With PBEsol, we obtain for ordered YTa0.5Nb0.5O4 (C2) an a-axis lattice constant of 6.959 Å, a lattice parameter b of 10.90 Å and a cell length c of 5.047 Å.

With PBEsol, we obtain for ordered Hf0.5Ti0.5O2 (P21/m) an average high-frequency dielectric constant of 3.580 and a long-wavelength index of refraction (isotropic average) of 1.892. Experimentally, Hf0.5Ti0.5O2 (orthorhombic, Pbcn) has a refractive index of 2.2 (film, at 550 nm, annealed, XPS Hf:Ti 0.38:0.62).

Calculations on PdIrCo6 (Pmm2) with SevenNet-l3i5 (machine-learned potential) yield an enthalpy of mixing ΔH_mix from the P-6m2 end members IrCo3 and PdCo3 of 23.79 meV atom⁻¹.

With PBE, we obtain for Li2CuAlAs2 (R3m) (remark: doubtful: it includes the strain energy of another functional's geometry) a ΔEf of -0.4 eV per atom.

Calculations on As2Se3 (C2/m) with PBE+D3(BJ) yield an a-axis lattice constant of 13.26 Å, a lattice parameter b of 3.744 Å and a cell length c of 9.274 Å. In experiments on it, a = 13.37, b = 3.73, c = 9.31 Å (powder, diffraction, on the paper's own axes).

With PBEsol, we obtain for the (11-20) face of manganese bismuth (MnBi) (P63/mmc) (6.3 Å thick film) a surface energy per unit area of 1.0 J/m2.

Calculations on a neutral lanthanum-site vacancy (V_La) in LaTeCl (Pnma) (24-atom host supercell) with PBEsol (remark: doubtful) yield a total spin magnetic moment of the cell of 1.042 μ_B.

Calculations on a neutral calcium-site vacancy (V_Ca) (next to 2 C, 6 Ca and 12 Si) in Ca2Si3C (R32) (24-atom host supercell) with PBE yield an average nearest-neighbor outward relaxation at the defect site of 0.005 Å and a largest displacement of a host atom of 0.231 Å.